Task: estimate the LDA result for In3B2Sb5 (I-4m2).
Answer: computed band gap 0.0 eV

Q: What does MGGAC give for CSi8Sn (R3m) (-2.4% uniaxial strain along [11-20])?
A: The computed band gap is 0.0 eV.

Task: estimate the HSE result for B2N4PSb3 (I-4m2).
Answer: computed band gap 0.0 eV

Task: estimate the GW (G0W0@PBEsol) result for Cs2F6LiN (Fm-3m) (at 6 GPa).
Answer: computed band gap 5.0 eV

Task: estimate the DD-r2SCANH result for AlAsHf2Ni2 (I-42d) (-1% uniaxial strain along [001]).
Answer: computed band gap 0.8 eV

Q: What does HSE12 give for fluorite-type tin dioxide (Fm-3m)?
A: The computed band gap is 2.2 eV.
Measurements on SnO2 (tetragonal, P42/mnm) find a band gap of 3.54 eV (300 K).

Task: estimate the TPSS result for O6Pb2ScTa (P4/mmm) (on the lattice of ScPb2VO6).
Answer: computed band gap 1.8 eV

Task: estimate the MVS result for TiS (titanium monosulfide) (P-6m2).
Answer: computed band gap 0.0 eV

Task: estimate the SCAN result for chalcopyrite magnesium germanium phosphide (+1% biaxial strain in the (001) plane).
Answer: computed band gap 1.6 eV
When unstrained MgGeP2 (sphalerite, F-43m) is measured, the band gap is 2.0 eV.

Task: estimate the HSEsol result for AlMo5 (Cmmm) (-1.5% biaxial strain in the (010) plane).
Answer: computed band gap 0.0 eV

Task: estimate the TASK result for AlGaLa4Ru4 (C2).
Answer: computed band gap 0.0 eV

Task: estimate the HSEsol result for LiCa2AgCl6 (R3) (at 1.5 GPa).
Answer: computed band gap 5.2 eV

Task: estimate the M05 result for CdB2O3F2 (P31m).
Answer: computed band gap 6.2 eV

Task: estimate the r²SCAN result for NTi2Zn (Cmcm).
Answer: computed band gap 0.0 eV

Q: What does HSE06+D3(BJ) give for SnTe10Zr4 (C2/m)?
A: The computed band gap is 0.0 eV.

Task: estimate the HSE result for BiFeNa2O4 (P2/m).
Answer: computed band gap 2.0 eV

Task: estimate the LDA result for Nb7Ta2 (C2/m).
Answer: computed band gap 0.0 eV

Q: What does r²SCAN give for Al4CoIr5 (P4/mmm) (+1% biaxial strain in the (001) plane)?
A: The computed band gap is 0.0 eV.

Q: What does HSE give for Cd5Se4Te (R3m) (+1% biaxial strain in the (11-20) plane, other dimensions held)?
A: The computed band gap is 0.8 eV.
Measurements on CdSe0.8Te0.2 (alloy, P63mc) find a band gap of 1.56 eV (film, optical absorption).

Task: estimate the optB88-vdW result for FeS6V2 (C2/m) (-1% uniaxial strain along [010]).
Answer: computed band gap 0.0 eV

Q: What does GLLB-SC give for Cd3Zn3Se5Te (P3m1) (+0.8% biaxial strain in the (0001) plane)?
A: The computed band gap is 1.0 eV.

Task: estimate the HSE result for Lu3PdNi2 (P4/mmm) (+2% biaxial strain in the (100) plane, other dimensions held).
Answer: computed band gap 0.0 eV

Task: estimate the DD-r2SCANH result for Ag3As2Cs3 (R-3m).
Answer: computed band gap 2.3 eV

Q: What does HSE give for Al5AsP2Sb2 (R3m) (R3m order with 14% unlike pairs)?
A: The computed band gap is 1.0 eV.

Task: estimate the r2SCAN+rVV10 result for Ca2IrAlO6 (C2/m) (on the lattice of Ca2IrGaO6).
Answer: computed band gap 0.0 eV

Q: What does CAM-B3LYP give for In3Ru (P42/mnm) (+1% biaxial strain in the (110) plane)?
A: The computed band gap is 2.9 eV.

Task: estimate the EV93 result for Ag2Cu2Ir2Ni (P1) (P1 order with 68% unlike pairs).
Answer: computed band gap 0.0 eV

Task: estimate the GGA-PBEsol result for Mg3Se2Sn3Te4 (C2/m) (+3% uniaxial strain along [001], other dimensions held).
Answer: computed band gap 0.0 eV

Q: What does HSE give for La6In2SnGe (F222)?
A: The computed band gap is 0.0 eV.

Task: estimate the r²SCAN result for LaTlS2 (R-3m).
Answer: computed band gap 2.4 eV

Task: estimate the HSE03 result for Al3GeSc2Si (P-1) (+4.5% biaxial strain in the (001) plane).
Answer: computed band gap 0.0 eV

Q: What does rMS-RPBEl give for orthorhombic barium disilicide?
A: The computed band gap is 1.1 eV.
Experimentally, BaSi2 (Pnma) has a band gap of 1.24 eV (diffuse reflectance).